| Compound | Space group | Case | Method | Remark | Average volume per atom [Å3/atom] | measured |
|---|---|---|---|---|---|---|
| L12 TiCo3 | Pm-3m | +2.4% uniaxial strain parallel to [111] | EAM (force field) | - | 12.8 | unstrained TiCo3 (Pm-3m): volume 11.38 Å³/atom (diffraction) |
| lanthanum lutetium tantalum oxide (LaLu2TaO7) | Cmcm | biaxially strained by +1.5% in the (001) plane | r2SCAN meta-GGA | - | 13.7 | - |
| platinum mercury fluoride (PtHgF6) | R-3 | - | SevenNet-0 (machine-learned potential) | - | 15.0 | - |
| yttrium scandium iron oxide (Y5ScFe2O2) | Amm2 | - | MACE-MPA-0 (machine-learned potential) | - | 19.9 | - |
| copper indium selenide (CuInSe2) | R-3m | - | DFT (PBEsol) | - | 19.6 | CuInSe2 (I-42d): volume 24.30 Å³/atom (293 K, diffraction) |
| Ag2InCl5 | Cmcm | - | DFT (PBEsol) | - | 26.3 | - |
| potassium gold copper selenide (K2AuCuSe2) | C2/m | - | r2SCAN meta-GGA | - | 31.2 | - |
| ZrPd5Ga intermetallic | P4/mmm | +2% uniaxial strain parallel to [001] | HISS | - | 16.1 | - |
| Al2SSe2 | I41md | - | r2SCAN meta-GGA | - | 27.3 | - |
| Zr3Ru2Fe intermetallic | P4/mmm | under an applied pressure of 12 GPa | MACE-MPA-0 (machine-learned potential) | - | 16.1 | - |
| cesium uranium fluoride (CsUF6) | R-3 | - | r2SCAN meta-GGA | - | 18.9 | volume 19.58 Å³/atom (diffraction) |
| Ta6VFe | Fmmm | - | DFT (PBEsol) | - | 16.1 | - |
| PtPdNi5 intermetallic | Imm2 | - | DFT (PBEsol) | - | 11.8 | - |
| W6PtAl | P4/mmm | - | DFT (PBEsol) | - | 15.4 | - |
| C12H14Cl4N4O2Pt | P-1 | under an applied pressure of 3 GPa | r²SCAN+D3(BJ) | - | 9.6 | C12H14Cl4N4O2Pt (P-1) at ambient pressure: volume 11.25 Å³/atom (173 K, diffraction) |
| IrPtCu2Al2 intermetallic | Fmm2 | - | DFT (PBEsol) | - | 14.1 | - |
| Cd4ZnSTe4 | Cm | - | vdW-DF | - | 34.7 | - |
| Mg4In3Ga intermetallic | P4/mmm | - | PET-OMat-S (machine-learned potential) | - | 22.5 | - |
| A15 V3Au | - | +1% uniaxial strain parallel to [001] | CHGNet 0.3.0 (machine-learned potential) | - | 14.5 | unstrained V3Au (Pm-3m): volume 15.57 Å³/atom (diffraction) |
| Cu2CrCl6 | R3 | - | rev-vdW-DF2 | - | 21.0 | - |
| Co5CuTi6 intermetallic | Cmmm | biaxially strained by -2% in the (100) plane | r2SCAN meta-GGA | doubtful | 13.2 | - |
| thallium rhodium chromium oxide (TlRhCrO6) | P312 | - | SOGGA | - | 11.4 | - |
| Ti15Ru | Pm-3m | - | PET-OMat-S (machine-learned potential) | - | 17.0 | - |
| C8H4N2 | P21/c | - | HSE06+D3 | - | 11.4 | volume 11.77 Å³/atom (293 K, diffraction) |
| TaMoCo3Al3 intermetallic | Pmm2 | - | r2SCAN meta-GGA | - | 13.6 | - |
| magnesium zinc antimonide (Mg2ZnSb2) | P3m1 | - | r2SCAN meta-GGA | - | 24.6 | - |
| LiZrPdGa intermetallic | P-43m | - | DFT (PBEsol) | - | 15.5 | - |
| Ba5Ga5Sn | P-6m2 | - | N12 | - | 30.0 | - |
| ThSi2-type YSi2 | - | biaxially strained by +1% in the (110) plane | r2SCAN meta-GGA | - | 19.4 | unstrained YSi2 (P6/mmm): volume 17.71 Å³/atom (diffraction) |
| A15 Mo3Si | - | -4.5% uniaxial strain parallel to [001] | DFT (PBEsol) | - | 14.0 | unstrained Mo3Si (Pm-3n): volume 14.61 Å³/atom (diffraction) |
| Hf2SiNi4Ge4 | Immm | - | HISS | - | 14.5 | - |
| InBN2 | C2/m | - | r²SCAN+rVV10 | - | 10.9 | - |